Computed values

r2SCAN gives a (101)-oriented surface of Tl₂Ca₂O₅ (thallium calcium oxide) (space group C2/m, #12) a surface energy per unit area of 1.0 J/m^2.

r2SCAN predicts that Ti4Be5Si3 (space group P2/m) has a formation enthalpy of -0.5 eV per atom.

r2SCAN predicts that intermetallic CaZn₂In₂ (space group I4/mmm, #139) has a rigidity modulus of 28 GPa and a Young's modulus E of 72 GPa.

r²SCAN+rVV10 predicts that NaAgGaAlO₄ (space group Pc, #7) has an electron effective mass for density of states calculations of 0.38 mₑ, a hole DOS mass of 2.71 mₑ, a minimum energy separation to the next conduction band for states near the CBM of 3.65 eV, a minimum directional electron effective mass of 0.36 mₑ, a largest principal value of the conduction-band effective mass tensor of 0.42 mₑ and an absolute CBM offset between spin channels of 0.00 eV.

r2SCAN predicts that intermetallic CoNi₃ (space group P6₃/mmc, #194) has a maximum on-site magnetic moment of 2.08 Bohr magnetons, a magnetisation μ0M of 1.15 T, an absolute spin polarisation at the Fermi level of 78 % and an energy of the lowest non-ferromagnetic order relative to the ferromagnetic state of 70 meV per magnetic atom. Experimentally, Co0.25Ni0.75 (alloy, Fm-3m) has a saturation moment per atom of 0.89 μB. Experimentally, CoNi3 (alloy, Fm-3m) has an ordered moment of 1.9 μB (for Co, neutron diffuse scattering).

PBEsol gives the (110) surface of VNiBe2 (space group Fm-3m) a surface energy per unit area of 2.6 J/m^2.

HSE06 gives CuPt-type In₀.₅Ga₀.₅P a mean atomic volume of 23 Å3/atom.

r²SCAN, from the optical spectrum predicts that Ta₂Zn₃Al₁₄Si (tantalum zinc aluminum silicide) (space group R3̄m, #166) has a Drude plasma energy ħω_p of 4.90 eV.

r2SCAN gives Fe₂OsTe₆ (iron osmium telluride) (space group P3̄1m, #162) a mean atomic volume of 22 Å3/atom.

r2SCAN gives BeAl₁₀O₁₆ (beryllium aluminum oxide) (space group R3m, #160) an energy relative to competing phases of 35 meV per atom.

r2SCAN predicts that Ca₂ScTaO₆ (calcium scandium tantalum oxide) (space group P1̄, #2) has a bulk modulus B0 of 162 GPa.

r2SCAN predicts that Sr₂PbTi₄SnO₁₂ (space group Imm2, #44) has a net magnetization of 0.0 μ_B/atom.

HSE06 gives CuCdPt₂O₆ (copper cadmium platinum oxide) (space group Cmmm, #65) (temperature: 300) a relative weight of the four-phonon channel in the scattering of phonons that carry heat, from HSE06-based Boltzmann transport at room temperature of 6.7 % and a HSE06 BTE mean free path Λ50 at 50% thermal conductivity accumulation at room temperature of 122.5 nm.

r2SCAN predicts that SrMg2Sb2 (space group P-3m1) has a bulk modulus B0 of 41 GPa.

r²SCANh predicts that TiGeWO₆ (space group Cc, #9) has a calculated smallest direct gap of 2.02 eV, a calculated Eg^SOC of 1.93 eV, a crystallographic density Dx of 6.19 g/cm³ and an energy relative to competing phases of 75 meV per atom.

an optimally tuned hybrid with spin-orbit coupling predicts that CaZnO₂ (calcium zinc oxide) (space group R3̄m, #166) has a calculated bandgap energy of 4.9 eV.

r²SCAN+U with independent particles and r²SCAN+U's gap gives ZrVO₃ (zirconium vanadium oxide) (space group R3c, #161) a spread in the absorption edge across light polarizations of 0.00 eV, an IPA optical dielectric constant of 5.79, an abs. coeff. (589 nm) of 0.00 per μm and a maximum theoretical power conversion efficiency (PCE) of a solar absorber layer 30 nm thick of 11.7 %.

HSE06 predicts that In₂ZrS₅ (indium zirconium sulfide) (space group P3̄m1, #164) has an n-type Fermi surface complexity factor Nv*K* from HSE06 of 8.8, a smallest principal electron effective mass (HSE06) of 0.30 mₑ, a HSE06 minimum direct CB1–CB2 splitting near the CBM of 0.56 eV, an assured Fermi surface complexity factor for electrons from HSE06 of 8.8, an assured electron DOS mass mde calculated with the HSE06 hybrid functional of 1.89 mₑ and a smallest HSE06 direct gap between the first and second conduction bands near the band edge (up to 5 eV) of 0.56 eV.

r2SCAN gives a (321)-oriented surface of Nb₆IrSi (niobium iridium silicide) (space group Pm3̄, #200) a workfunction of 3.8 eV.

PBEsol gives Ti₂NbN₄ (titanium niobium nitride) (space group Cmmm, #65) a rigidity modulus of 161 GPa and a Young's modulus E of 388 GPa.

Boltzmann equation in the hybrid HSE06, with Ag's mass set to 197 gives Cs₂AgNiO₄ (cesium silver nickel oxide) (space group Amm2, #38) (temperature: 300, mass of: Ag, mass: 197.0) (remark: without scattering by spins) a κph,b (300 K, HSE06 BTE, modified mass for one atomic species) of 0.56 W m⁻¹ K⁻¹ and a κ_lat,c (300 K, BTE, HSE06, mass substitution on one element) of 4.93 W m⁻¹ K⁻¹.

r²SCAN+U, at 0 K, by one route gives BaPb₃Fe₂Nb₂O₁₂ (space group P4₂nm, #102) a spontaneous electric polarisation (Ps) of 76.1 μC cm⁻².

rev-vdW-DF2 gives ordered SiAs₀.₅P₀.₅ (space group P6̄m2, #187) a calculated bandgap energy of 0.2 eV.

Boltzmann equation in r²SCAN predicts that ordered AgIn₀.₅Al₀.₅Te₂ (space group I4̄, #82) (temperature: 300) has an isotropic average of the lattice thermal conductivity tensor at room temperature (Boltzmann transport, r2SCAN meta-GGA) of 1.58 W m⁻¹ K⁻¹, a lowest principal lattice thermal conductivity at room temperature from the phonon Boltzmann equation with r2SCAN force constants of 1.55 W m⁻¹ K⁻¹, a κL,max/κL,min at room temperature (r2SCAN, BTE) of 1.03, a mean relative phonon linewidth at room temperature (BTE, r2SCAN) of 3.40 % and an off-diagonal share of the lattice thermal conductivity at room temperature from r2SCAN Boltzmann transport of 4.61 %.